CuCo3 [P-6m2], +1.12% shear strain between [1-100] and [0001]; DFT-PBE; density of states within about 0.2 eV of the Fermi energy: 1.018 states/eV per atom; mean magnitude of the group velocity on the Fermi surface: 2.778 10⁵ m/s; degree of spin polarisation around E$_{F}$: -69.32 %; largest atomic spin magnetic moment: 1.732 Bohr magnetons; strain energy per atom: 0.318 meV/atom
B$_{2}$Fe$_{3}$Ni [Fmm2], (001) biaxial strain, ε = +2%; WC; density of states within about 0.2 eV of the Fermi energy: 0.814 states/eV per atom; degree of spin polarisation around E$_{F}$: -21.79 %; largest atomic spin magnetic moment: 1.915 Bohr magnetons
O$_{2}$PdSr [P4/mmm], with the lattice vectors of BaPdO$_{2}$; DFT-PBE (remark: doubtful); density of states within about 0.2 eV of the Fermi energy: 0.574 states/eV per atom
NiPdPt$_{2}$Si$_{4}$ [Pm]; DFT-r2SCAN; density of states within about 0.2 eV of the Fermi energy: 0.270 states/eV per atom
Ga3AlN2As2 [Cmm2]; DFT-PBE; density of states within about 0.2 eV of the Fermi energy: 0.125 states/eV per atom
BrNbSb [P3m1], (0001) biaxial strain, ε = -1%; PBE+D3(BJ); density of states within about 0.2 eV of the Fermi energy: 0.597 states/eV per atom; mean magnitude of the group velocity on the Fermi surface: 3.898 10⁵ m/s; strain energy per atom: 2.622 meV/atom; ⟨σ$_{∥}$⟩ (tension positive): -1.871 GPa
BiAs3Se2Te4 [Imm2], on the lattice of BiSb3Se2Te4; DFT-PBEsol; density of states within about 0.2 eV of the Fermi energy: 0.537 states/eV per atom
Cu$_{2}$O$_{3}$Sr [Cmmm], under biaxial strain of -3% in the (001) plane, other dimensions fixed; RPBE; density of states within about 0.2 eV of the Fermi energy: 0.317 states/eV per atom; strain energy per atom: 30.43 meV/atom; ⟨σ$_{∥}$⟩ (tension positive): -12.13 GPa
AuNi$_{2}$Sn [P$\bar{6}$m2], with the lattice vectors of AuCu$_{2}$Sn; DFT-PBE; density of states within about 0.2 eV of the Fermi energy: 0.622 states/eV per atom; mean magnitude of the group velocity on the Fermi surface: 3.996 10⁵ m/s
BaCuFeO$_{5}$Y [P4mm], +1.5% uniaxial deformation along [001]; DFT (LDA) (remark: doubtful); density of states within about 0.2 eV of the Fermi energy: 0.396 states/eV per atom
Bi2RuAlO6 [R3, No. 146], in the unit cell of Bi2RuFeO6; DFT-PBE; density of states within about 0.2 eV of the Fermi energy: 0.459 states/eV per atom; degree of spin polarisation around E$_{F}$: -95.92 %; largest atomic spin magnetic moment: 0.576 Bohr magnetons
Al$_{3}$MoTi$_{4}$ [Cm], (100) biaxial strain, ε = -1%; DFT-r2SCAN; density of states within about 0.2 eV of the Fermi energy: 0.735 states/eV per atom; strain energy per atom: 2.667 meV/atom; ⟨σ$_{∥}$⟩ (tension positive): -2.194 GPa
CHfNNb [R3m]; revTPSS; density of states within about 0.2 eV of the Fermi energy: 0.322 states/eV per atom; mean magnitude of the group velocity on the Fermi surface: 6.954 10⁵ m/s
CoTi [P$\bar{6}$m2]; SCAN; density of states within about 0.2 eV of the Fermi energy: 1.284 states/eV per atom; mean magnitude of the group velocity on the Fermi surface: 2.334 10⁵ m/s
NWZr [Cm], with the lattice vectors of TiWN; vdW-DF-C09; density of states within about 0.2 eV of the Fermi energy: 0.299 states/eV per atom
rock-salt HfN, under 4.5 GPa pressure; TPSS; density of states within about 0.2 eV of the Fermi energy: 0.300 states/eV per atom; mean magnitude of the group velocity on the Fermi surface: 11.01 10⁵ m/s; isotropically averaged Drude plasma energy: 9.333 eV; mean ρ$_{0}$ × λ over crystal directions: 6.517 10⁻¹⁶ Ω m²; vs observed: HfN (Fm-3m): plasma energy 7.3 eV (film, 295 K, Drude-Lorentz fit to published optical spectra)
CuIr [R$\bar{3}$m], with the lattice vectors of CoCu; revPBE; density of states within about 0.2 eV of the Fermi energy: 1.024 states/eV per atom; mean magnitude of the group velocity on the Fermi surface: 3.897 10⁵ m/s
alpha-Cl$_{3}$CrCs, ferromagnetically ordered; DFT-r2SCAN; density of states within about 0.2 eV of the Fermi energy: 0.595 states/eV per atom; degree of spin polarisation around E$_{F}$: 100 %; largest atomic spin magnetic moment: 3.766 Bohr magnetons; vs observed: Cl3CrCs (phase not stated): ordered moment 3.2 μB (for Cr, neutron diffraction)
S$_{2}$Se$_{2}$VW, two-dimensional structure; DFT (LDA); density of states within about 0.2 eV of the Fermi energy: 0.600 states/eV per atom
HfMoN$_{2}$ [Pnnm], +1% uniaxial deformation along [010]; DFT-r2SCAN; density of states within about 0.2 eV of the Fermi energy: 0.393 states/eV per atom
C$_{3}$GeSn$_{4}$ [P3m1]; optB88-vdW; density of states within about 0.2 eV of the Fermi energy: 0.206 states/eV per atom
S$_{2}$Se$_{2}$TaW [P3m1], (0001) biaxial strain, ε = -2.4%; PBE+D3(BJ); density of states within about 0.2 eV of the Fermi energy: 0.442 states/eV per atom; strain energy per atom: 18.57 meV/atom; ⟨σ$_{∥}$⟩ (tension positive): -6.506 GPa
NiCuAl2 [P4/mmm]; RPBE; density of states within about 0.2 eV of the Fermi energy: 0.238 states/eV per atom; mean magnitude of the group velocity on the Fermi surface: 8.895 10⁵ m/s
AgAlLi$_{4}$Pt$_{2}$ [R$\bar{3}$m]; DFT-PBEsol; density of states within about 0.2 eV of the Fermi energy: 0.270 states/eV per atom
N$_{2}$NbTa [P$\bar{6}$m2], +1% uniaxial deformation along [0001]; optB88-vdW; density of states within about 0.2 eV of the Fermi energy: 0.059 states/eV per atom; strain energy per atom: 2.382 meV/atom; uniaxial normal stress (compression negative): 7.220 GPa
Ir$_{5}$Ni$_{2}$Pt [Pm], under 6 GPa pressure; PW91; density of states within about 0.2 eV of the Fermi energy: 1.324 states/eV per atom
AuCuPtSn [F$\bar{4}$3m]; DFT-PBE; density of states within about 0.2 eV of the Fermi energy: 0.409 states/eV per atom; mean magnitude of the group velocity on the Fermi surface: 8.656 10⁵ m/s
MoAg6 [Fm-3m], -0.5% uniaxial strain along [111]; DFT-PBE; density of states within about 0.2 eV of the Fermi energy: 0.463 states/eV per atom; degree of spin polarisation around E$_{F}$: -3.77 %; largest atomic spin magnetic moment: 3.072 Bohr magnetons
AlCZr$_{2}$ MAX phase, -1% uniaxial deformation along [0001]; DFT-PBEsol; density of states within about 0.2 eV of the Fermi energy: 0.342 states/eV per atom; strain energy per atom: 1.150 meV/atom; uniaxial normal stress (compression negative): -2.082 GPa
Ag$_{3}$RhSn$_{4}$ [P2/m]; r²SCAN+rVV10; density of states within about 0.2 eV of the Fermi energy: 0.396 states/eV per atom
Cu3Au-type Pt$_{3}$Ti; DFT-r2SCAN; density of states within about 0.2 eV of the Fermi energy: 0.350 states/eV per atom; mean magnitude of the group velocity on the Fermi surface: 2.850 10⁵ m/s
FeB-type SiTi [Pnma], (001) biaxial strain, ε = +3.6%; DFT-r2SCAN (remark: doubtful); density of states within about 0.2 eV of the Fermi energy: 0.296 states/eV per atom